Simulation summary

rutile nickel fluoride (#136) | AM05 | cell volume per atom 11.0 Å3/atom; vs observed: volume = 11.12 Å³/atom (diffraction)
bytízite (Cu₃SbSe₃) | r2SCANh | cell volume per atom 20.8 Å3/atom; vs observed: volume = 20.70 Å³/atom (diffraction)
SnF4 (I4/mmm) | HSE06 hybrid DFT | cell volume per atom 14.0 Å3/atom; vs observed: volume = 13.01 Å³/atom (diffraction)
Ba2 In2 Se5 (#61) | revTPSS | cell volume per atom 31.0 Å3/atom; vs observed: volume = 30.57 Å³/atom (diffraction)
claudetite (arsenic trioxide) (#14) | revPBE (remark: it relaxed far from the starting structure) | cell volume per atom 25.5 Å3/atom; vs observed: volume = 16.34 Å³/atom (298 K, diffraction)
thorium monosilicide (#62) | GGA-PBE | cell volume per atom 24.3 Å3/atom; vs observed: volume = 24.08 Å³/atom (diffraction)
Ba3Tb2P4S16 (Pbcn) | MS2 | cell volume per atom 25.4 Å3/atom; vs observed: volume = 24.74 Å³/atom (293 K, diffraction)
Cu1 Rb2 S4 V1 (#70) | r2SCAN+D3 | cell volume per atom 25.9 Å3/atom; vs observed: volume = 26.55 Å³/atom (293 K, diffraction)
As1 Na1 Se2 (#61) | r2SCAN meta-GGA | cell volume per atom 26.8 Å3/atom; vs observed: volume = 26.13 Å³/atom (diffraction)
Ge1 Te4 Zr1 (#36) | revTPSS | cell volume per atom 29.5 Å3/atom; vs observed: volume = 29.04 Å³/atom (150 K, diffraction)
chalcopyrite copper aluminum diselenide (#122) | DFT-LDA | cell volume per atom 20.6 Å3/atom; vs observed: volume = 21.54 Å³/atom (diffraction)
D022 titanium trialuminide | MS2 | cell volume per atom 15.7 Å3/atom